## LiTlSe (space group P63/mmc)
r²SCAN+rVV10 results
computed band gap: 0.2 eV

## ordered RbMg0.5Hg0.5F3 (space group Fm-3m)
DFT-HSE06 results
computed band gap: 5.2 eV

## MgHfF6 (space group Fm-3m)
an optimally tuned hybrid with spin-orbit coupling results
computed band gap: 13.3 eV

## PdPtI8 (space group I41)
DFT-HSE06 results
computed band gap: 1.0 eV

## SiO2 (space group P-4m2)
DFT-r2SCAN results
computed band gap: 6.4 eV
experimental value: SiO2 (phase not stated): band gap 9.0 eV (indirect)

## KBeP (space group P-6m2)
DFT-HSE06 results
computed band gap: 1.9 eV

## BeTiN2 (space group P3m1)
r²SCAN+rVV10 results
computed band gap: 1.5 eV

## TlBa2TaO6 (space group Fm-3m)
DD-r²SCANH with spin-orbit coupling results
computed band gap: 4.7 eV

## K4PdP2S8 (space group P-1)
DFT-HSE06 results
computed band gap: 2.8 eV

## CsInBr3 (space group I4/m)
DFT-HSE06 results
computed band gap: 1.3 eV

## K2Pt (space group Fm-3m)
DFT-HSE06 results
computed band gap: 2.2 eV

## BaZn2P2 (space group P63/mmc)
DFT-HSE06 results
computed band gap: 0.8 eV

## Cs3Sb (space group P63/mmc)
HSE06+D3 results
computed band gap: 0.2 eV
experimental value: Cs3Sb (cubic): band gap 1.6 eV

## CoS2 (space group Pa-3)
DFT-HSE06 results
computed band gap: 0.0 eV
experimental value: band gap 0 eV (a metal, no gap)

## Na3InP2 (space group I-42d)
DFT-HSE06 results
computed band gap: 1.5 eV
experimental value: Na3InP2 (P21/c): band gap 1.37 eV (powder, UV-Vis reflectance)

## SrFeO4 (space group I41/amd)
r²SCAN+U results
computed band gap: 1.8 eV

## Li2MgSiSe4 (space group I-4)
DFT-HSE06 results
computed band gap: 3.9 eV

## Mg2NCl (space group I-42d)
DFT-HSE06 results
computed band gap: 3.2 eV

## TmBS3 (space group P63/m)
DFT-HSE06 results
remark: 4f levels left out
computed band gap: 3.0 eV

## Li2SrSiS4 (space group I-42m)
HSEsol results
computed band gap: 3.6 eV
experimental value: band gap 3.94 eV (tetragonal)

## CsRb2YBr6 (space group Pc)
r²SCAN+rVV10 results
computed band gap: 5.0 eV

## Ti5O8(SO4)2 (space group I222)
DFT-HSE06 results
computed band gap: 5.0 eV

## FeRuO4 (space group P21/c)
r²SCAN+U results
computed band gap: 0.4 eV

## LiNdO2 (space group P4/mmm)
DFT-HSE06 results
remark: 4f levels left out
computed band gap: 2.0 eV

## rutile-type CrO2
DFT-HSE06 results
computed band gap: 0.0 eV

## PtGaI7 (space group Cm)
DFT-HSE06 results
computed band gap: 0.5 eV

## KZnAs (space group P-6m2)
DFT-HSE06 results
computed band gap: 1.0 eV

## HoZnPO (space group R-3m)
DFT-PBE results
remark: 4f levels left out
computed band gap: 1.2 eV

## Ba2PbSe4 (space group P21/m)
DFT-HSE06 results
computed band gap: 1.3 eV

## UTaN2 (space group P63/mmc), no spin
DFT-r2SCAN results
computed band gap: 0.0 eV

## MgAlGe (space group P4/nmm)
DFT-PBE results
computed band gap: 0.0 eV

## TlPaF6 (space group R-3)
DFT-r2SCAN results
computed band gap: 3.4 eV